Calculated properties

At the PBEsol level, β-Ga2O3 (C2/m) shows a calculated bandgap energy of 1.91 eV. In experiments on it, the band gap is 4.8 eV (β, 298 K).
According to r2SCAN+rVV10, the (001) facet of HfTa2Ge6 (#21) (20.5 Å film) has a work function of 4.33 eV.
At the PBEsol level, a neutral Pb vacancy in cotunnite (PbCl2) (Pnma) (24-atom cell) shows an average outward relaxation of the first-neighbor shell around the defect of -0.112 angstrom and a maximum displacement of a host atom from its unrelaxed position of 1.321 angstrom.
At the PBE0@PBE level, the (110) facet of rutile zinc fluoride (10.2 Å film) shows a calculated lowest direct bandgap of 6.420 eV. Measurements on bulk ZnF2 (P42/mnm) find a band gap of 7.0 eV.
At the r2SCAN+rVV10 level, CdTeMoO6 (#113) shows an atomic volume of 13.8 Å^3/atom. Experiment gives CdTeMoO6 (P-421m) a volume of 14.07 Å³/atom (293 K, diffraction).
At the PET-OMAD-S (machine-learned potential) level, a neutral vacant rhodium site in LiRh2Si2 (#127) (30-atom cell, from the pure elements) shows a defect formation energy of 2.46 eV.
At the r2SCAN level, the (11-20) facet of MgCdZnO3 (#156) (7.8 Å film) (remark: doubtful: it includes the strain energy of another functional's geometry) shows an E_surf of 1.65 J m⁻².
At the PBEsol level, AlVC2 (#186) shows a harmonic mean of the directional hole effective masses of 1.224 m₀, a GH of 60.45 GPa, a VRH-averaged elastic modulus E of 161.6 GPa, a second-order elastic constant C11 of 290.6 GPa and a second-order elastic constant C12 of 173.6 GPa.